Simulation summary

Formula, Space group, System, Functional, Result, observed
Ca2 O16 Zr7, "R-3, No. 148", -, HSE06, "aa component of the lattice thermal conductivity tensor at 300 K (phonon Boltzmann equation, DFT-HSE06) 4.68 W/m-K; lattice contribution to the thermal conductivity along b at 300 K (Boltzmann transport, HSE06 hybrid functional) 4.68 W/m-K; c-axis κ_l at T = 300 K obtained by solving the BTE at the HSE06 level 4.49 W/m-K; thermal-conductivity-weighted median phonon mean free path at 300 K from HSE06 BTE calculations 30.2 nm; directionally averaged lattice thermal conductivity κ_L of the isotopically pure crystal at 300 K from the HSE06 phonon BTE 4.63 W/m-K; relative contribution of four-phonon processes to the scattering of heat-carrying modes at 300 K, from the Boltzmann transport equation with HSE06 5.5 %", -
Gd1 O6 Sb1 Ti1, "P312, No. 149", -, r²SCAN+U, lowest optical phonon frequency at Γ 112 cm⁻¹, -
Ba2 Ni1 O6 Te1, "Fm-3m, No. 225", -, r²SCAN+U, average volume per atom 13.4 A^3/atom, Ba2 Ni1 O6 Te1 (R-3m): volume 13.87 Å³/atom (diffraction)
CuAu-type InGaAs2, -, -, HSE06, computed direct band gap 0.63 eV, "Ga0.5In0.5As (alloy, F-43m): band gap 0.72 eV (polycrystal, 300 K, direct, n = 5e16 to 2.5e18 cm-3, photoconductivity)"
Sr3Sc2Ge3O12 garnet, -, "temperature: 300, grain: 20", PBEsol, "τ_4ph⁻¹/τ_tot⁻¹ of heat-carrying modes (300 K, BTE, PBEsol) 4.0 %", -
Ta2Te4O13, Pc, -, r²SCAN, shear modulus 32 GPa; elastic modulus 81 GPa, -
Sc3Cu4Ge4, Immm, -, r²SCAN, D_calc 6.52 g/cc; E_hull (compound itself excluded from the hull) -35 meV per atom; cohesive energy 4.54 eV atom⁻¹; N(E_F) 0.20 per eV per atom, -
Au1 O1 Sc3(001) slab, "I4/mcm, No. 140", -, r²SCAN+rVV10, surface energy per unit area 1.82 J/m2, -
Nb1 O3 Pb1, "Imma, No. 74", -, r²SCAN, D_calc 8.68 g/cc; E_hull (compound itself excluded from the hull) 174 meV per atom; cohesive energy 5.73 eV atom⁻¹; N(E_F) 0.40 per eV per atom, -
MoPd7, C2/m, (31-2) surface, r²SCAN, surface energy per unit area 1.70 J/m2, -
Ni1 Ti2 V2(110) slab, "I4/mmm, No. 139", treated as non-magnetic, r²SCAN, surface energy per unit area 2.28 J/m2, -
Ba4 O6 Pd1, "R-3c, No. 167", -, "strained cells' levels (r²SCAN, without spin-orbit coupling)", hole deformation potential 0.7 eV, -
matsubaraite (Sr4Ti5Si4O22), "C2/m, No. 12", -, G0W0 with spin-orbit coupling, computed bandgap energy 4.50 eV, -
KCuHfS3, Cmcm, -, r²SCAN+rVV10, formation energy per atom -1.49 eV atom⁻¹, -
Sc6SbSe5, C2/m, -, PBEsol, K_0 87 GPa, -
Ba1 O3 Sn2, "Cmcm, No. 63", -, HISS, computed HISS band gap 2.57 eV; offset of the lowest direct gap above the band gap calculated with HISS 0.29 eV, -